First-principles data

Q: What does rev-vdW-DF2 give for cubic Laves phase Rh₂Gd?
A: The net magnetization is 2.33 μB/atom.
Measurements on Rh2Gd (Fd-3m) find a saturation moment per atom of 2.343 μB (magnetisation in fields up to 50 kOe).

Q: What does DFT-PBE give for EuKGeS₄ (P2₁)?
A: The net magnetization is 0.86 μB/atom.

Q: What does optB86b-vdW give for tetragonal CuKF₃ (I4/mcm) (remark: in its own antiferromagnetic order)?
A: The net magnetization is 0.00 μB/atom.

Task: estimate the DFT (LDA) result for ThRh3 (Pm-3m).
Answer: net magnetization 0.00 μB/atom

Q: What does r2SCAN+D4 give for Au₂Zr (I4/mmm) (remark: in its own antiferromagnetic order)?
A: The net magnetization is 0.00 μB/atom.

Task: estimate the SCAN result for Mo₃Mn₂O₈ (P6₃mc).
Answer: net magnetization 0.00 μB/atom

Q: What does OFR2 give for Fe2MnSi (Fm-3m) (remark: in its own antiferromagnetic order)?
A: The net magnetization is 0.00 μB/atom.
When it is measured, the saturation moment per atom is 0.44 μB (L21, spontaneous magnetisation at 4.2 or 5 K).

Q: What does OFR2 give for B2 AlRu?
A: The net magnetization is 0.00 μB/atom.

Q: What does r2SCAN+D4 give for Pd?
A: The net magnetization is 0.41 μB/atom.

Task: estimate the MS2 result for zircon-type YbPO₄ (remark: in its own antiferromagnetic order).
Answer: net magnetization 0.00 μB/atom

Q: What does RPBE give for Ni3Sn-type InSc₃?
A: The net magnetization is 0.39 μB/atom.
Measurements on InSc3 (P63/mmc) find a saturation moment per atom of 0.03 μB.

Q: What does LAK give for Co₃LuB₂ (P6/mmm) (remark: in its own antiferromagnetic order)?
A: The net magnetization is 0.00 μB/atom.